Computed values

* AlPd6Te in P4/mmm, #123, in the unit cell of ScPd6Te: PET-OMat-S (machine-learned potential) second-order elastic constant C44 29.83 GPa, Poisson's ratio νH in the Hill approximation 0.407, aggregate compressional wave velocity VP 3.962 km s⁻¹, vt (polycrystal) 1.570 km s⁻¹, Debye temperature from elastic wave velocities 207.8 K
* Pd6Cu2B in Fm-3m: GGA-PBEsol D(E) averaged from about 0.2 eV below to about 0.2 eV above EF 0.657 states/eV per atom
* R-niobium pentoxide: r2SCAN+rVV10 hole effective mass mh* harmonically averaged over directions 1.899 m0
* SrInAlS4 in P4/nbm, #125, in the unit cell of SrGaAlS4: GW (G₀W₀@r2SCAN) calculated energy gap 4.36 eV
* KVBr6 in F-43m, #216: HSE calculated minimum direct energy gap 1.300 eV, median optical transition energy 3.734 eV
* AuAsS in Pca21, #29, +3% equibiaxial strain in (001): HSE06+D3 atomic volume 23.0 A^3/atom
* Cd2Hg2Zn4SeS7 in Pm, #6: GGA-PBEsol atomic volume 22.5 A^3/atom
* Mg2Hg2Zn3CdS8 in Pm, #6: HSE calculated energy gap 1.97 eV
* LaZnAl2Si in I4mm, #107: GGA-PBEsol ΔHf -0.47 eV/atom
* Ag8In3 in C2/m, #12, [100], [010] shear strain component = +1.2%: GGA-PBEsol D(E) averaged from about 0.4 eV below to about 0.4 eV above EF 0.271 states/eV per atom, ΔE vs. the undeformed cell 0.496 meV atom⁻¹, shear stress 0.678 GPa
* MoIr3Ni2 in C2/m, #12: GGA-PBEsol average distance from the Ni site to its 12 nearest neighbors 2.639 angstrom
* HfCo2P2 in I4/mmm, #139: optPBE-vdW total magnetic moment per atom 0.20 Bohr magnetons per atom
* CsCN (cesium cyanide) in Pmmn, #59: GGA-PBEsol calculated energy gap 4.75 eV
* δ-GaSe in P63mc, +3% shear strain between [1-100] and [11-20]: HSE06+D3(BJ) calculated energy gap 1.78 eV [experiment: GaSe (P63mc): band gap = 2.3 eV (film, 3 layers, 77 K, scanning tunnelling spectroscopy)]
* BaZnSb2 in P4/nmm, #129, +2.4% equibiaxial strain in (001), other strain components zero: r²SCAN ΔE vs. the undeformed cell 11.41 meV atom⁻¹, average in-plane stress (σxx + σyy)/2 (tensile > 0) 2.377 GPa
* CoGe2 (cobalt digermanide) in I4/mmm, #139: HSE B0 137 GPa
* CdHgZn2S4 in Ama2: HSE configurational energy (I-4 ordering taken as zero) 14.37 meV atom⁻¹
* SrMgS2O8 in R-3, #148: r2SCAN+rVV10 (remark: doubtful: it includes the strain energy of another functional's geometry) ΔHf -2.38 eV/atom
* Sr2MnReO6 in Fm-3m, #225, under 8 GPa: BEEF-vdW (remark: doubtful) total magnetic moment per atom 0.15 Bohr magnetons per atom [experiment: Sr2MnReO6 (double perovskite, P21/c) at ambient pressure: saturation moment per atom = 0.28 μB (4.2 K, at 5 T)]
* Sc2Rh4ZnAl in R-3m, on the lattice of Sc2Rh4ZnSn: GGA-PBEsol second-order elastic constant C33 232.7 GPa, second-order elastic constant C44 65.81 GPa, Poisson's ratio νH in the Hill approximation 0.294, aggregate compressional wave velocity VP 5.329 km s⁻¹, vt (polycrystal) 2.878 km s⁻¹, Debye temperature from elastic wave velocities 385.6 K
* FeCo15Ni4 in P4/mmm, #123, under 7.5 GPa: r²SCAN lattice parameter a 3.467 angstrom, cell length c 17.31 angstrom, ρ 9.373 g/cc, average nearest-neighbor distance ⟨dNN⟩ 2.437 angstrom, minimum distance from Fe to its nearest neighbors 2.451 angstrom, distance from Fe to its farthest first-shell neighbor 2.484 angstrom
* W2TiSiC4 in P3m1, #156: GGA-PBEsol D(E) averaged from about 0.2 eV below to about 0.2 eV above EF 0.458 states/eV per atom, GH 60.58 GPa, Hill-averaged Young's modulus 166.4 GPa, second-order elastic constant C11 305.1 GPa, second-order elastic constant C12 169.0 GPa, second-order elastic constant C13 169.8 GPa
* BaYMn4P4 in P4/mmm, #123, under 3 GPa: LDA (remark: doubtful) E_MCA (positive: easy axis, negative: easy plane) -0.004 meV atom⁻¹, volumetric magnetocrystalline anisotropy Kmc (positive for easy axis, negative for easy plane) -0.042 MJ/m³, orbital magnetic moment of the most magnetic element 0.005 μB
* La3Co2Sn7 in Cmmm, #65: SevenNet-l3i5 (machine-learned potential) atomic volume 25.0 A^3/atom [experiment: volume = 24.28 Å³/atom (diffraction)]